Simulation summary

Q: What does r²SCAN+rVV10 give for thortveitite-type In₂Ge₂O₇ (space group #12)?
A: The calculated bandgap energy is 2.73 eV.
When it is measured, the band gap is 4.43 eV.

Q: What does HISS give for GaAlCu₄Ni₆ (space group #12)?
A: The calculated bandgap energy is 0.00 eV.

Task: estimate the r2SCAN meta-GGA result for the (100) Ga₂Mo₂Ti surface (space group #127) (10.0 Å thick film).
Answer: calculated bandgap energy 0.00 eV

Task: estimate the HISS result for the (010) surface of Mg2La3Pt2AuIn (space group Amm2) (13.2 Å film).
Answer: calculated bandgap energy 0.00 eV

Task: estimate the BEEF-vdW result for the (100) Ti₃CN₂ surface (space group #129) (9.0 Å thick film).
Answer: calculated bandgap energy 0.00 eV

Task: estimate the HISS+SOC result for the (001) AuCsSe₃ surface (space group #15) (3.5 Å thick film).
Answer: calculated bandgap energy 3.13 eV

Q: What does HSE06 hybrid DFT give for a (010)-oriented slab of InPt₅ (t ≈ 12 Å, outermost Pt atoms replaced with Cu)?
A: The calculated bandgap energy is 0.00 eV.

Q: What does HSE06 hybrid DFT give for the (10-10) surface of Zr3Ru2NiGa3 (space group P-62m) (12.3 Å film)?
A: The calculated bandgap energy is 0.00 eV.

Task: estimate the r2SCAN meta-GGA result for InB4P3Sb2 (space group Cm) (remark: doubtful: so small a gap may close between the k-points).
Answer: calculated bandgap energy 0.02 eV

Task: estimate the vdW-DF2 result for the (100) surface of Ni4Au3 (space group I4/mmm) (6.9 Å film).
Answer: calculated bandgap energy 0.00 eV

Q: What does HSE06 hybrid DFT give for the (100) CuUBa₂O₆ surface (space group #87) (5.7 Å thick film)?
A: The calculated bandgap energy is 2.81 eV.

Task: estimate the SCAN result for A15 Nb3Ga (space group Pm-3n).
Answer: calculated bandgap energy 0.00 eV
When Nb3Ga (Pm-3n) is measured, the band gap is 0 eV (a metal, no gap).

Task: estimate the mBEEF result for In₂CoZr₃Hf₃ (space group #189).
Answer: calculated bandgap energy 0.00 eV

Q: What does HSE06 hybrid DFT give for HfMnF₆ (space group #148) (remark: doubtful)?
A: The calculated bandgap energy is 5.93 eV.

Task: estimate the HSE06 hybrid DFT result for the (110) Cu₉Ag surface (space group #47) (8.3 Å thick film).
Answer: calculated bandgap energy 0.00 eV

Q: What does DFT (PBEsol) give for the (112̄0) Cu₂Ag₅ surface (space group #166) (5.6 Å thick film)?
A: The calculated bandgap energy is 0.00 eV.

Task: estimate the HSE06 hybrid DFT result for the (110) AlY₃N surface (space group #63) (10.2 Å thick film).
Answer: calculated bandgap energy 0.00 eV

Task: estimate the r2SCAN meta-GGA result for a (112̄0)-oriented slab of SnAuAs (film thickness ~8 Å, plane indexed on the ordered lattice).
Answer: calculated bandgap energy 0.00 eV

Task: estimate the optPBE-vdW result for BaMg2Ti2O7 (space group Cmm2).
Answer: calculated bandgap energy 1.02 eV

Q: What does HSE06 hybrid DFT give for GaAl4InP3Sb3 (space group Pm)?
A: The calculated bandgap energy is 1.00 eV.

Q: What does r²SCANh give for Al₂InNP₂ (space group #44)?
A: The calculated bandgap energy is 1.83 eV.

Q: What does HSE06 hybrid DFT give for the (001) VNbB surface (space group #139) (13.0 Å thick film)?
A: The calculated bandgap energy is 0.00 eV.

Task: estimate the r²SCAN+D3(BJ) result for the (101̄0) SnAs surface (space group #194) (3.4 Å thick film).
Answer: calculated bandgap energy 0.00 eV

Task: estimate the HSE06 hybrid DFT result for the (101̄0) MoCoAs₂ surface (space group #194) (11.8 Å thick film).
Answer: calculated bandgap energy 0.00 eV